Calculated properties

Compound; Symmetry; Case; Functional; Remark; net magnetization [μB/atom]; measured
CuCo2As2O8; P-1; -; HISS; -; 0.54; -
B20 FeGe; P213; -; r2SCAN meta-GGA; -; 1.00; net moment = 0.5 μB/atom (on a bulk sample)
CrIr5(010) surface; Cmmm; 5.7 Å film; r²SCAN+SOC; -; 0.22; -
Mn2Ge; I4/mmm; -; r2SCAN meta-GGA; -; 2.32; -
MnPd2O6; P-31m; sheet, 1 layer; rVV10; -; 0.33; -
MnIr5; Cmmm; -; DFT-LDA; -; 0.28; -
Fe3Co3Pt2Ni2; P4mm; -; GGA-PBEsol; -; 1.55; -
V7Fe6; R-3m; -; PBEsol+SOC; -; 0.33; -
PtZnCo7; Imm2; -; r2SCAN meta-GGA; -; 1.43; -
AgSnCrSe3(010) surface; Cmcm; 21.5 Å film; GGA-PBEsol; -; 0.50; -
Co2Ni(001) surface; I41/amd; 15.5 Å film; BEEF-vdW; -; 1.32; -
RuFeRhGa(110) surface; F-43m; 4.2 Å film; WC; -; 0.90; -
GdPdIn(10-10) surface; P-62m; 19.7 Å film; GGA-PBEsol; -; 2.40; -
SmPdP(11-20) surface; P63/mmc; 6.2 Å film; GGA-PBEsol; -; 1.76; -
LaMn2SiN(100) surface; Cmcm; 3.8 Å film; r²SCAN+SOC; not the ground state; 1.14; -
Ta2CrSe6; C2/m; sheet, 1 layer; r²SCAN+rVV10; -; 0.28; -
LaFe2Si; R3m; -; r²SCAN+SOC; -; 0.79; -
Sc3CoCu2(010) surface; Cmmm; 20.2 Å film; r2SCAN meta-GGA; -; 0.02; -
FePt4Pd; P4/mmm; -; HSE06 hybrid DFT; -; 0.87; -
LiErS2; R-3m; -; TASK; -; 0.75; -
Co2Al; Cmmm; -; GGA-PBEsol; -; 0.64; -
MnNi2S6; C2/m; -; r²SCAN+rVV10; -; 0.33; -
Mo6MnFeAl4C4; Cm; -; BEEF-vdW; -; 0.17; -
MnCoZn2; I4/mmm; -; GGA-PBEsol; -; 1.09; -